| crystal | symmetry | system | measured | functional | theoretical band gap [eV] |
|---|---|---|---|---|---|
| S₃SeSn₂ | Imm2 | -2.4% uniaxial strain along [100] | - | HSE06@PBE | 1.2 |
| InKTe₂ | I4/mcm | on the lattice of TlInTe2 | - | r2SCAN | 1.3 |
| alpha-Si3N4 | P31c | - | optical gap 5.6 eV (powder, diffuse reflectance edge) | mBJ | 6.1 |
| PbSn | I4̄m2 | - | - | TPSS | 0.0 |
| O₆Sn₂TiZr | P4mm | - | - | HSE06 | 2.5 |
| BiAlO3 | R3m | - | - | HSE06@PBE | 4.0 |
| SrAl2ZrO6 | P4/mmm | - | - | WC | 1.7 |
| In₂O₃ | P3̄m1 | - | In2O3 (cubic, Ia-3): band gap 2.8 eV (direct) | PBE+D3(BJ) | 0.8 |
| AlInP₂ | P4̄m2 | -1.5% biaxial strain in the (001) plane | Al0.5In0.5P (alloy, F-43m): smallest direct gap 2.69 eV (film, 5 K) | rSCAN | 1.8 |
| CuNb₂ | P4/mmm | on the lattice of Ga2Cu | - | PBE | 0.0 |
| Ge3N4 | I-43d | - | - | HSE06@PBE | 3.3 |
| Al₃GaN₄ | Pm3̄m | at 9 GPa | Al0.75Ga0.25N (alloy, wurtzite, P63mc): band gap 5.25 eV (film, 300 K, deep-UV photoluminescence) | GW (G0W0@PBE) | 3.7 |
| S₂Zr | - | 2D slab, +0.75% biaxial strain in its plane | - | GLLB-SC | 2.6 |
| ZrTiO4 | Cmmm | - | ZrTiO4 (alloy, Pbcn): band gap 3.65 eV (diffuse reflectance at room temperature) | PBE | 2.2 |
| Rh₂S₃ | R3̄c | at 1.5 GPa | Rh2S3 (orthorhombic, Pbcn) at ambient pressure: band gap 0.8 eV (thermal gap) | vdW-DF | 0.4 |
| NbSi6C5Ge2 | R3m | - | - | PBE | 0.0 |